Computed values

crystal	space group	case	theory	remark	result	experimental value
HfTa₂Si₆ (001)	C222, orthorhombic	19.9 Å film	WC	-	work function 4.06 eV	-
WVS4	C2/m	sheet, 1 layer	PBE+D3(BJ)	-	cleavage energy 0.59 J/m2	-
TaS₂ (tantalum disulphide)	-	phosphorus replacing sulfur in a sheet, 1 in 24	GGA-PBEsol	doubtful	substitution energy 1.54 eV	-
hexagonal close-packed lanthanum metal (0001)	-	6.0 Å film	r²SCAN+D3(BJ)	-	density of states within about 0.2 eV of the Fermi level 1.462 states/eV per atom	-
LuAl₃O₆	Cm, monoclinic	neutral oxygen monovacancy (site 3 of 6), 30-atom cell, from the pure elements	GGA-PBE	-	defect formation energy 6.50 eV	-
LaRhGe₃ (100)	I4mm, tetragonal	4.4 Å film	vdW-DF-C09	-	calculated band gap 0.00 eV	bulk LaRhGe3 (I4mm): band gap 0 eV (a metal, no gap)
Sc₂GaN₃ (101̄0)	P3̄m1, trigonal	10.9 Å film	HSE	-	ionization energy 4.90 eV	-
Ta₅AuS	F4̄3m, cubic	neutral sulfur monovacancy, 28-atom cell	GGA-PBE	-	density of states within about 0.4 eV of the Fermi level 0.614 states/eV per atom	-
CsKCd₂Cl₆	Fm3̄m, cubic	-	HSE06@PBE	-	calculated band gap 3.08 eV	-
ordered HgTe₀.₂₅S₀.₇₅	P4̄3m, cubic	-	GGA-PBEsol	doubtful	shear modulus (Hill average) 11.87 GPa; Young's modulus (Hill average) 33.19 GPa; Poisson's ratio (Hill average) 0.398; longitudinal speed of sound in a polycrystal 3.015 km/s; transverse speed of sound in a polycrystal 1.242 km/s; elastic Debye temperature 138.3 K	-
Ga2AlN3	Immm	-	PBE0@PBE	-	calculated smallest direct gap 3.366 eV	Ga2AlN3 (alloy, P63mc): band gap 4.09 eV (film, photoluminescence peak)
In₂GaPAs₂ (112̄0)	P3m1, trigonal	4.2 Å film	DFT-LDA	-	ionization energy 5.36 eV	-
MgMnN₂ (110)	I4̄2d, tetragonal	6.4 Å film	GGA-PBEsol	doubtful	ionization energy 4.08 eV	-
Mg₂CaCl₆	C2/m, monoclinic	-	r²SCAN+D3(BJ)	-	mean spacing of the layers 5.777 Å	-
LaRhSi3	I4mm	(100) surface, 8.5 Å film	SevenNet-0 (machine-learned potential)	-	surface energy 0.94 J/m2	-
ordered Si₀.₆₂₅Ge₀.₃₇₅	P4̄3m, cubic	-	GFN1-xTB (tight binding)	-	energy of mixing from Si and Ge in the Fd-3m structure -67.57 meV/atom	-